Calculated properties

Task: estimate the PBE0@PBE result for ordered Ge0.5Si2.5N4 [Pm] (+3% uniaxial strain along [010]).
Answer: calculated direct gap E_g,dir 6.018 eV

Task: estimate the vdW-DF-cx result for ZrCdN2 [R-3m].
Answer: calculated direct gap E_g,dir 2.247 eV

Q: What does mBJ give for TiSiO4 (titanium orthosilicate) [Cmmm]?
A: The calculated direct gap E_g,dir is 2.263 eV.

Task: estimate the HSE06@PBE result for CdZn3S3Se [Pm].
Answer: calculated direct gap E_g,dir 2.708 eV

Task: estimate the PBE result for ordered In0.5Ga0.5S [I222].
Answer: calculated direct gap E_g,dir 0.272 eV

In the lab, unstrained InN (wurtzite, P63mc) shows a band gap of 0.7 eV (298 K, approximate).
Q: What does HSE06 give for wurtzite indium nitride (+1.5% biaxial strain in the (0001) plane)?
A: The calculated direct gap E_g,dir is 0.645 eV.

When unstrained MnLi2O3 (C2/m) is measured, the band gap is 2.17 eV (powder, diffuse reflectance).
Task: estimate the LDA result for layered MnLi2O3 (-1.5% biaxial strain in the (001) plane).
Answer: calculated direct gap E_g,dir 1.509 eV

Experimentally, InF3 (R-3c) has a band gap of 8.2 eV.
Task: estimate the GLLB-SC result for InF3 (indium fluoride) [R-3c].
Answer: calculated direct gap E_g,dir 7.892 eV

Task: estimate the HSE06@PBE result for tetragonal perovskite potassium niobate (+2% uniaxial strain along [100]).
Answer: calculated direct gap E_g,dir 4.210 eV

Q: What does HSE06 give for CuAu-ordered Ga0.5Al0.5N?
A: The calculated direct gap E_g,dir is 4.136 eV.

Q: What does vdW-DF-cx give for TaVO5 [Cmcm]?
A: The calculated direct gap E_g,dir is 1.034 eV.

Task: estimate the HSE06@PBE result for HgZnRb4Cl8 [Pm].
Answer: calculated direct gap E_g,dir 4.437 eV